LuMnSi (Pnma): calculated and measured properties

### Debye temperature
| source | value | notes |
|---|---|---|
| experiment | 333 K | polycrystal, calorimetric, T³ term below 10 K |
| r²SCAN | 365 K | calculated |

### Volume
| source | value | notes |
|---|---|---|
| experiment | 17.65 Å³/atom | diffraction |
| r²SCAN+rVV10 | 17.76 Å³/atom | calculated |
| r²SCAN | 17.85 Å³/atom | calculated |
| GGA-PBE | 17.37 Å³/atom | calculated |